DFT results

According to optPBE-vdW, Sn4SiCGe4 (P1) (+1% biaxial strain in the (001) plane, other dimensions held) has a strain energy Es of 1.957 meV/atom and a direction-averaged in-plane stress σip (positive for tension) of 1.323 GPa.
According to HISS, tetragonal Fe4CoNi15 (No. 123) (-3% strain along the [110] axis, no transverse cell relaxation) has a density of states N(E) averaged over approximately EF ± 0.4 eV of 0.182 states/eV per atom, a spin polarization P close to the Fermi level of -1.63 % and a largest atomic spin magnetic moment of 3.573 Bohr magnetons.
At the DFT-LDA level, rhombohedral CB4Cl6O (No. 160) (sheared by +1.5% between the [11-20] and [0001] axes) (remark: doubtful: the result may have an error that comes from the set-up or the analysis) shows a me* of 1.90 m_e.
At the rVV10 level, C8H16N2O8S2 (P-1) (at 6 GPa) (remark: doubtful: the cell isn't fully relaxed) shows an average volume per atom of 7.7 Å³/atom. Measurements on C8H16N2O8S2 (P-1) at ambient pressure find a volume of 9.32 Å³/atom (295 K, diffraction).
At the r2SCAN+D3(BJ) level, triclinic C22H12Te4 (No. 2) (remark: doubtful) shows a me* of 2.92 m_e.
At the r2SCAN+D3(BJ) level, monoclinic Bi2STe2 (No. 10) shows an average Bi-site bond length (6 nearest neighbors) of 3.072 Å.
At the DFT (PBEsol) level, orthorhombic Fe3B (No. 62) (uniaxial strain ε = +1.5% along [001]) shows a magnetic moment per atom of 1.25 μ_B/atom.
According to r2SCAN+rVV10, cubic NaCdF3 (No. 221) has a median optical transition energy of 12.08 eV.
At the PET-OMat-S (machine-learned potential) level, rhombohedral Zn6S5Te (No. 146) (remark: without LO-TO splitting) shows an ω_max(Γ) of 307 cm-1.
At the r2SCAN meta-GGA level, orthorhombic TiTaCo (No. 69) (+1.5% equibiaxial strain in (010)) shows a maximum first-shell Co–neighbour separation r_max of 2.598 Å and a (010) out-of-plane strain of -1.877 %.
According to DFT (PBEsol), orthorhombic TiNi5 (No. 65) (+0.75% equibiaxial strain in (001)) has a density of states N(E) averaged over approximately EF ± 0.2 eV of 1.066 states/eV per atom, a strain energy Es of 0.981 meV/atom and a direction-averaged in-plane stress σip (positive for tension) of 1.880 GPa.
At the HSE06+D3 level, orthorhombic C2Cl4N3P (No. 63) shows a maximum first-shell P–neighbour separation r_max of 1.608 Å.
According to HISS, orthorhombic TiSiGe (No. 38) (-0.75% equibiaxial strain in (010)) has a calculated energy band gap of 0.00 eV.
At the GFN1-xTB (tight binding) level, monoclinic PbTi3O7 (No. 11) (uniaxial strain ε = +1.5% along [010]) shows an average volume per atom of 10.7 Å³/atom.
At the r2SCAN+rVV10 level, CoNi3GeSi3 (R3) (+3% biaxial strain in the (0001) plane, other dimensions held) shows a calculated energy band gap of 0.00 eV.
At the r2SCAN meta-GGA level, rhombohedral Mg2RhAl3 (No. 166) shows a density of states N(E) averaged over approximately EF ± 0.2 eV of 0.305 states/eV per atom.